Calculated properties

Sb2O2Se (Immm, No. 71) | MACE-MPA-0 (machine-learned potential) | frequency of the lowest Γ-point optical mode (negative values denote imaginary frequencies) -141.2 cm-1
C14H4S12 (P-1), at 4 GPa | CHGNet 0.3.0+D3(BJ) (machine-learned potential) (remark: without LO-TO splitting) | highest phonon wavenumber at q = 0 (without LO–TO splitting) 3191 cm-1
ZrIrCuAl (F-43m, No. 216) | WC | electronic density of states near the Fermi level (within about 0.4 eV) 0.611 states/eV per atom
TeI4 (I41/amd), +2.25% uniaxial strain along [001], other dimensions held | r2SCAN+D3(BJ) | mean NN distance 2.872 angstrom | shortest Te–neighbor distance in the first coordination shell 2.775 angstrom | d_max from Te to its first coordination shell 2.787 angstrom
Cd3ZnO4 (Cmmm, No. 65) | r²SCAN | density ρ 7.822 g/cm3 | mean NN distance 2.228 angstrom | unit-cell edge length a 6.552 angstrom | unit-cell edge length b 9.201 angstrom | c 3.286 angstrom | mean Zn-site bond distance (CN = 6) 2.225 angstrom
Ti3MoGe2 (P-3m1, No. 164) | LDA (remark: doubtful: it includes the strain energy of another functional's geometry) | enthalpy of formation -0.55 eV atom⁻¹
V3Nb5 (P4/mmm, No. 123) | PET-OMat-S (machine-learned potential) | cell volume per atom 16.5 Å^3/atom
hawleyite (CdS), +1% uniaxial strain along [110] | LDA | cell volume per atom 24.2 Å^3/atom [experiment: unstrained CdS (F-43m): volume 24.81 Å³/atom (diffraction)]